First-principles data

Task: estimate the r2SCAN+rVV10 result for AlSc₄N₃ (#194).
Answer: formation energy -1.8 eV/atom

Task: estimate the MACE-MPA-0 (machine-learned potential) result for BiSrO₂Cl (#11).
Answer: formation energy -2.2 eV/atom

Q: What does HSE06 hybrid DFT give for Nb6PtAl (Pm-3) (remark: doubtful: it includes the strain energy of another functional's geometry)?
A: The formation energy is -0.4 eV/atom.

Q: What does HSE06 hybrid DFT give for KAsSeO₆ (#149)?
A: The formation energy is -1.1 eV/atom.

Task: estimate the r2SCAN meta-GGA result for a two-dimensional crystal of TaGeTe₄ (#36) (1-layer slab) (remark: doubtful: it includes the strain energy of another functional's geometry).
Answer: formation energy -0.2 eV/atom

Task: estimate the HSE06 hybrid DFT result for IrScBaO₆ (#149) (remark: doubtful: it includes the strain energy of another functional's geometry).
Answer: formation energy -1.8 eV/atom

Task: estimate the SevenNet-l3i5 (machine-learned potential) result for scheelite-type KTcO4 (I41/a).
Answer: formation energy -1.7 eV/atom
Experiment gives it a formation enthalpy of -1022 kJ/mol (assessed cycle from measured solution and combustion enthalpies).

Task: estimate the DFT-LDA result for Ta2WS5Se (Cm) (remark: doubtful: it includes the strain energy of another functional's geometry).
Answer: formation energy -1.1 eV/atom

Q: What does DFT (PBEsol) give for Fe3Pt2Ni5 (P2/m)?
A: The formation energy is -0.1 eV/atom.

Q: What does PET-OMat-S (machine-learned potential) give for UBiTe (P4/nmm)?
A: The formation energy is -0.4 eV/atom.

Task: estimate the DFT (PBEsol) result for GaRh₆Sc₅ (#71).
Answer: formation energy -1.0 eV/atom

Task: estimate the r2SCAN+D3(BJ)-ATM result for Zn₂Pd₂Ca (#139) (remark: doubtful: it includes the strain energy of another functional's geometry).
Answer: formation energy -0.6 eV/atom

Task: estimate the r2SCAN meta-GGA result for GeSi13 (Cm).
Answer: formation energy 0.0 eV/atom

Q: What does mBEEF give for a two-dimensional crystal of Zr₃S₂Se₃Te (#8) (1-layer slab) (remark: doubtful: it includes the strain energy of another functional's geometry)?
A: The formation energy is -1.5 eV/atom.

Task: estimate the r2SCAN meta-GGA result for Zn₂BeS₃ (#44).
Answer: formation energy -1.1 eV/atom

Q: What does r2SCAN-L give for Ti₂CSb (#194) (remark: doubtful: it includes the strain energy of another functional's geometry)?
A: The formation energy is -0.7 eV/atom.